Simulation summary

## LaY2Ag (P4/mmm)
r²SCAN results
bulk modulus B_0: 44 GPa

## Zr4As3 (I-43d)
r²SCAN results
reflectivity at 450 nm: 39 %
reflectivity at 550 nm: 51 %
reflectivity at 633 nm: 55 %
reflectivity at 650 nm: 56 %

## TbPS4 (I4_1/acd)
r²SCAN results
volume per atom: 23.0 Å³/atom
experimental value: volume = 22.71 Å³/atom (diffraction)

## Y2Sc5Ni2 (Cmce)
r²SCAN results
DOS(E_F): 0.96 per eV per atom

## HfCoBC (P4/nmm)
r²SCAN results
mean Bader charge on hafnium atoms: 2.10 e
mean Bader charge on cobalt atoms: -0.16 e
mean Bader charge on boron atoms: 0.30 e
mean Bader charge on carbon atoms: -2.24 e

## ScCrGe2 (Pbam)
r²SCAN results
minimum Cr–Ge interatomic distance: 2.47 Å
minimum Ge–Ge interatomic distance: 2.49 Å
minimum Sc–Ge interatomic distance: 2.76 Å

## HfIr4Sn6 (I-42m)
r²SCAN results
density of states at the Fermi level with spin-orbit coupling: 0.33 per eV per atom

## CaPd2Zn3 (P6/mmm)
r²SCAN results
unscreened Drude ħω_p: 6.14 eV
unscreened plasma energy (minimum over polarisation directions): 5.17 eV
energy of the lowest-lying plasmon: 6.96 eV
−ε′/ε″ (633 nm): 1.6
absorptance averaged over the solar spectrum in the opaque limit: 29 %
visible transmittance T_vis at a film thickness of 10 nm: 44 %

## Ni2InSe3 (P-3m1)
r²SCAN results
mean Bader charge on nickel atoms: 0.35 e
mean Bader charge on indium atoms: 0.78 e
mean Bader charge on selenium atoms: -0.49 e

## CsTl2UCl6 (R3)
r2SCAN+U results
electron band mass: 1.60 m₀

## Sc3O3N (P2_1/m)
r²SCAN results
m* of holes at 5° from the c-axis: 0.66 m₀
m_h* along b: 2.6 m₀
m_h* (5° from a*): 9.7 m₀

## Rb3Ca2PbBr9 (P-3m1)
r2SCAN shifted to the HSE06 gap + SOC results
photon energy at which the direct absorption coefficient reaches 1 μm⁻¹: 4.16 eV
theoretical absorption onset relative to the band gap: 0.14 eV
photon energy at which the direct absorption coefficient reaches 10 μm⁻¹: 4.22 eV
absorption coefficient at 589 nm from direct transitions: 0.00 per μm
ideal PCE at 0.5 μm absorber thickness (direct transitions only): 0.0 %

## CaMg2Au4Ga (R-3m)
r²SCAN results
absolute value of eQV_zz/h at the magnesium nucleus: 7.14 MHz
Mg NQR frequency ν_NQR (highest line): 2.14 MHz
principal EFG component V_zz at the Ga site: -0.51 ×10²¹ V/m²
gallium electric field gradient (EFG) asymmetry parameter: 0.00
absolute value of eQV_zz/h at the gallium nucleus: 2.10 MHz
Ga NQR frequency ν_NQR (highest line): 1.05 MHz

## alpha-YSF (P4/nmm)
r²SCAN results
theoretical electronic band gap: 1.77 eV

## Ga2(HPO3)3 (P6_3/m)
r²SCAN results
energy above the convex hull: 0.0 meV atom⁻¹
E_coh: 4.69 eV per atom
density: 3.18 g cm⁻³

## Ba3CaMg8 (R3m)
r²SCAN results
minimum Mg–Mg interatomic distance: 3.20 Å
minimum Ba–Mg interatomic distance: 3.75 Å
minimum Ca–Mg interatomic distance: 3.75 Å

## ZnGa6Sn (P-1)
r²SCAN results
G-modulus: 21.5 GPa
Young's modulus E: 57.5 GPa
Poisson ratio: 0.34
density: 6.50 g cm⁻³
modulus of hydrostatic compression: 58.0 GPa
universal anisotropy: 1.9

## Tl3AcOs2O9 (P-3m1)
r²SCAN results
number of electrons in occupied 5f states per Ac atom: 0.6
occupied Ac 5f band center relative to the Fermi level: -3.86 eV
number of electrons in occupied 5d states per Os atom: 5.1
occupied Os 5d band center relative to the Fermi level: -5.28 eV
number of electrons in occupied 2p states per O atom: 4.7
occupied O 2p band center relative to the Fermi level: -3.95 eV

## LaCuGa (P-6m2)
r²SCAN results
imaginary part of the interband dielectric function at 3 eV: 9.4
imaginary part of the interband dielectric function at 5 eV: 8.9

## La2CuTiSe5 (Cmc2_1)
r²SCAN results
electron m* (∥ a): 1.2 m₀
effective mass of electrons along the crystallographic c axis: 2.0 m₀
b-axis electron effective mass: 3.9 m₀

## ScPtAl5 (P4/mmm)
r²SCAN results
average interband ε₂ between 800 and 2500 nm: 18

## InZr3F15 (R-3c)
r²SCAN results
enthalpy of formation: -3.79 eV per atom

## SrAgCoF6 (P4_2nm)
r2SCAN+U results
density: 4.38 g cm⁻³

## AgMoF6 (P-1)
r2SCAN+U results
electron band mass: 9.70 m₀

## zincalstibite (Zn2AlSb(OH)12)
r2SCAN+rVV10 results
splitting of the top two valence bands: 0.35 eV

## Am2(CN2)Cl2 (C2/m)
r²SCAN results
abs(m_spin) on Am (SOC): 6.11 μB
net spin moment with SOC: 13.73 μB per formula unit

## Li2RhAl (F-43m)
r²SCAN results
4d-projected local density of states at the Fermi level per eV per rhodium atom: 0.40
3p-projected local density of states at the Fermi level per eV per aluminum atom: 0.52

## ScRh4Ga3 (R-3m)
r²SCAN results
theoretical electronic band gap: 0.00 eV

## Sc2Pt9Ag (P4/mmm)
r²SCAN results
imaginary part of the interband dielectric function at 0.5 eV: 70
imaginary part of the interband dielectric function at 0.75 eV: 62
imaginary part of the interband dielectric function at 1 eV: 41
imaginary part of the interband dielectric function at 1.25 eV: 24
imaginary part of the interband dielectric function at 1.5 eV: 23
imaginary part of the interband dielectric function at 2 eV: 29

## Rb6Si10O23 (Amm2)
HSE06 results
theoretical electronic band gap: 6.08 eV

## Li3BiS3 (R-3)
r²SCAN results
absolute value of eQV_zz/h at the bismuth nucleus: 22.4 MHz
Bi NQR frequency ν_NQR (highest line): 3.73 MHz
principal EFG component V_zz at the S site: -5.88 ×10²¹ V/m²
sulfur electric field gradient (EFG) asymmetry parameter: 0.61
absolute value of eQV_zz/h at the sulfur nucleus: 9.86 MHz
S NQR frequency ν_NQR (highest line): 5.22 MHz

## Ba2TiSe4 (Pnma)
r2SCAN+rVV10 results
splitting of the top two valence bands: 0.01 eV